Calculated properties

Crystal, Space group, System, expt., Theory, Result
tetragonal Mn2Co2N, P4/mmm, "+2% biaxial strain in the (110) plane, other dimensions held", -, DFT (r2SCAN), N(E) within ~0.2 eV of E_F 0.567 states/eV per atom; spin polarization ratio near the Fermi energy -26.20 %; largest local spin magnetic moment μ_spin 3.217 μ_B
HfTiSi2, Cmmm, -, -, DFT (PBEsol), atomic volume 15.7 Å³/atom
tetragonal Co3Pt2Cu3, P-4m2, "+2.25% uniaxial strain along [001], other dimensions held", -, BLYP, net spin moment 0.74 Bohr magnetons per atom
rock-salt SrSe, -, at 2 GPa, SrSe (Fm-3m) at ambient pressure: volume = 30.23 Å³/atom (diffraction), optB88-vdW, atomic volume 29.6 Å³/atom